DFT results

r2SCAN gives Ta2V2Cr3W5Mo4 (I-42m) a density of states within about 0.4 eV of the Fermi level of 0.501 states/eV per atom and an energy of mixing from TaVW4Mo2 and TaVCr4Mo2 in the P-4m2 structure of 43.00 meV/atom. LDA predicts that Fe5PtPd4 (P4/mmm) has a density of states within about 0.4 eV of the Fermi level of 0.854 states/eV per atom, a spin polarisation near the Fermi level of -45.94 % and a largest spin moment on one atom of 2.790 μB. rMS-RPBEl gives La2Pt6Ga (C2/m) a calculated band gap of 0.0 eV. r2SCAN+SOC predicts that BaSr2Zn4 (Immm, orthorhombic) has a density of states within about 0.2 eV of the Fermi level of 0.818 states/eV per atom. r2SCAN predicts that F substituting for O (site 1 of 2) in CaZn2TeO6 (R3) (1 in 24) has a net spin moment of the cell of 1 μB and a largest spin moment on one atom of 0.192 μB. PBEsol predicts that a neutral O vacancy defect (VO) in Cu2LaLuO2Se2 (P4mm, tetragonal) (32-atom cell, μ_i = μ_i(pure element)) has a defect formation energy of 6.2 eV. PBEsol predicts that AlAs4BGa2 (Cm, monoclinic) has a lowest optical phonon at the zone centre (negative if imaginary) of 65.80 cm⁻¹. HSE03 predicts that a (100) slab of BaCaPt (P4/nmm, tetragonal) (thickness t = 11.8 Å) has a calculated band gap of 0.0 eV. HISS predicts that a (10-10) slab of Co3GeTi2 (P63/mmc, hexagonal) (thickness t = 4.2 Å) has a calculated band gap of 0.0 eV. optPBE-vdW predicts that a (110) slab of rocksalt cerium(III) nitride (thickness t = 3.5 Å) has a work function of 2.6 eV. rMS-RPBEl predicts that P substituting for N (next to 2 Ga and 2 In) in InGa3N4 (Pmm2) (1 in 16) has a calculated widest gap near the Fermi level of 0.494 eV and a calculated gap between filled and empty levels of 0.494 eV. Measurements on In0.25Ga0.75N (alloy, wurtzite, P63mc) find a band gap of 2.71 eV (film, spectroscopic ellipsometry). r2SCAN+rVV10 predicts that substitutional Cu on the Co site (CuCo) (site 3 of 3) in Co3NiPd2Pt2 (P-4m2, tetragonal) (substitution level 1/12) (remark: doubtful: it includes the strain energy of another functional's geometry) has a substitution energy of -0.1 eV. r2SCAN predicts that substitutional Mn on the Au site (MnAu) in Au2Nb3 (I4/mmm, tetragonal) (substitution level 1/10) (remark: doubtful) has a substitution energy of 0.6 eV. PBEsol predicts that a thin (001)-oriented layer of Ag2In (~12 Å thick ({0001} of the parent hexagonal lattice), outermost In replaced by Ga) has a mean distance to the nearest neighbour of 2.877 Å, a height between the outermost atoms of 9.558 Å and a distance from a replaced site to the nearest atom of the rest of the film of 2.865 Å. PET-OMAD-S (machine-learned potential) predicts that Ag2ClI (I-42d, tetragonal) has an elastic constant C44 of 6.73 GPa, a highest zone-centre vibration of the computed cell of 186.3 cm⁻¹, a Poisson's ratio (Hill average) of 0.446, a longitudinal speed of sound in a polycrystal of 2.736 km/s, a transverse speed of sound in a polycrystal of 0.856 km/s and an elastic Debye temperature of 94.00 K. PBEsol gives the (110) surface of Ti4AlSb (C2/m) (10.2 Å film) a work function of 3.1 eV. PBEsol gives a neutral Ag vacancy defect (VAg) in Ag2LaPd4 (I4/mmm, tetragonal) (periodic cell with 28 atoms) a density of states within about 0.4 eV of the Fermi level of 0.435 states/eV per atom. r2SCAN+SOC gives a neutral Te-on-Sn antisite (next to 6 Se) in AgSn2TeSe3 (R-3m) (28-atom cell, from the pure elements) (remark: doubtful: it includes the strain energy of another functional's geometry) a defect formation energy of 1.5 eV. PBEsol gives IrCo2Pt (P4/nmm) a volume of 13 Å³/atom. r2SCAN predicts that Cd2MgSTe3Zn (Cm, monoclinic) has a hole mass (harmonic mean over directions) of 0.315 m_e and an energy of mixing from MgCd2ZnTe4 and MgCd2ZnS4 in the P-42m structure of 31.55 meV/atom. r2SCAN gives substitutional Zn on the Ga site (ZnGa) in Ga2Sc5Te (Fmmm, orthorhombic) (substitution level 1/8) a substitution energy of 0.7 eV. HSE06 predicts that a 2D sheet of SeTe2 (remark: doubtful) has an electron affinity of 4.9 eV. optB88-vdW gives a neutral Zn vacancy in ZnAl2SeTe3 (P1) (35-atom cell, from the pure elements) (remark: doubtful: it includes the strain energy of another functional's geometry) a defect formation energy of 1.9 eV. r2SCAN+rVV10 gives the neutral H interstitial (H_i) in Mo8Ti (I4/mmm, tetragonal) (periodic cell with 27 atoms) a density of states within about 0.4 eV of the Fermi level of 0.518 states/eV per atom.